First-principles data

With r²SCAN, we obtain for a (110) surface slab of intermetallic WCu4Al3 (around 8 Å in thickness) a calculated band gap of 0.0 eV. With HSE, we obtain for a (001) surface slab of yttrium manganese germanide (YMnGe) (~14 Å thick, indexed on the ordered crystal's axes, outermost Y replaced by La) an electronic DOS in a window of about ±0.2 eV centered on the Fermi energy of 0.327 states/eV per atom, a spin polarization ratio near the Fermi energy of -5.12 % and a maximum local spin moment of 3.906 μB. With PBEsol+DMFT, we obtain for the Al_Cr defect in B1 chromium(III) nitride (12.5% Al-doped) (remark: not the ground state) a largest long-lived d-shell local moment in the paramagnetic state of 2.710 μB and a largest equal-time local magnetic moment of any d shell of 2.947 μB. With GGA-PBEsol, we obtain for hafnium titanium carbide (Hf7TiC8) (C2/m) a formation energy of -1.0 eV atom⁻¹. With HSE12, we obtain for the B_Al defect in B2 cobalt monoaluminide (6.25% B-doped) (remark: doubtful: the k-mesh, or the interpolation on it, may be too coarse) an electronic DOS in a window of about ±0.4 eV centered on the Fermi energy of 0.226 states/eV per atom. With HSE06+D3(BJ), we obtain for the Va_S⁰ defect (site 1 of 10) in hafnium zirconium niobium sulfide (Hf2Zr2NbS10) (P3m1) (calculated in a cell of 45 atoms) an electronic DOS in a window of about ±0.4 eV centered on the Fermi energy of 0.284 states/eV per atom. With N12, we obtain for Pb5Se2Te3 (I4/mmm) (remark: doubtful: it includes the strain energy of another functional's geometry) a formation energy of -0.4 eV atom⁻¹. With r²SCAN, we obtain for the Va_Br⁰ defect in oxide argyrodite Li6PO5Br (calculated in a cell of 52 atoms) an average outward relaxation of the first-neighbor shell around the defect of -0.008 angstrom and a largest displacement magnitude among host-lattice atoms of 0.009 angstrom. With GGA-PBEsol, we obtain for a (001) film of NiAu2 (about 13 Å thick) a total magnetic moment per atom of 0.1 μ_B/atom. With PET-OMat-S (machine-learned potential), we obtain for intermetallic MnFe4 (I4/mmm) a formation energy of 0.0 eV atom⁻¹. Calculations on UAsS (P4/nmm) with r²SCAN yield an electronic DOS in a window of about ±0.4 eV centered on the Fermi energy of 0.759 states/eV per atom, a spin polarization ratio near the Fermi energy of 77.88 % and a maximum local spin moment of 2.545 μB. As measured, it has an ordered moment of 1.24 μB (for U, 4 K, neutron powder diffraction). Calculations on the (11-20) facet of palladium lead fluoride (PdPbF6) (R-3m) (film thickness 7.3 Å) with GGA-PBEsol yield an electron affinity (EA) of 6.9 eV. With GGA-PBEsol, we obtain for the Si_P defect in BeGePAs (I212121) (1 of 16 replaced) (remark: doubtful) a substitution energy E_sub of 1.5 eV. Calculations on the (100) facet of potassium sodium phosphide (KNa2P) (Pmmn) (film thickness 14.7 Å) with PBEsol+D3(BJ) yield a calculated lowest direct bandgap of 0.382 eV. Calculations on the (11-20) Mg2Zn3Se4Te surface (R3m) (film thickness 4.1 Å) with r²SCAN yield an ionization potential of 6.1 eV. With vdW-DF3-opt1, we obtain for palladium silver fluoride (PdAgF4) (C2/c) an electronic DOS in a window of about ±0.4 eV centered on the Fermi energy of 0.519 states/eV per atom. With TASK, we obtain for the (100) intermetallic CaPd4In2 surface (P42/mnm) (film thickness 11.7 Å) an electronic DOS in a window of about ±0.2 eV centered on the Fermi energy of 0.329 states/eV per atom. With LAK, we obtain for intermetallic SrPt4In (F-43m) an electronic DOS in a window of about ±0.4 eV centered on the Fermi energy of 0.363 states/eV per atom. Calculations on a (110) surface slab of intermetallic GaSnBi (approximately 12 Å thick, with In on the outermost Ga sites) with r²SCAN yield an electronic DOS in a window of about ±0.2 eV centered on the Fermi energy of 0.574 states/eV per atom. With GGA-PBEsol, we obtain for rhodium platinum boride (RhPt2B) (Pmmn) an electronic DOS in a window of about ±0.4 eV centered on the Fermi energy of 0.702 states/eV per atom. With GGA-PBEsol, we obtain for zirconium titanium gallium antimonide (Zr3Ti3GaSb2) (P-62m) an electronic DOS in a window of about ±0.4 eV centered on the Fermi energy of 0.600 states/eV per atom. With r²SCAN, we obtain for intermetallic Ag5Al3 (I4mm) an electronic DOS in a window of about ±0.4 eV centered on the Fermi energy of 0.237 states/eV per atom. With HSE12s, we obtain for the N_S defect (next to 2 Mo and 1 W) in a sheet of WMoS2Se2 (1 of 12 replaced) (remark: doubtful) an electron affinity (EA) of 4.8 eV. Calculations on a Zn-on-B substitution (site 1 of 2) in beta-SnB$_4$O$_7$ (sublattice concentration 1/16) with r²SCAN yield a substitution energy E_sub of 4.6 eV.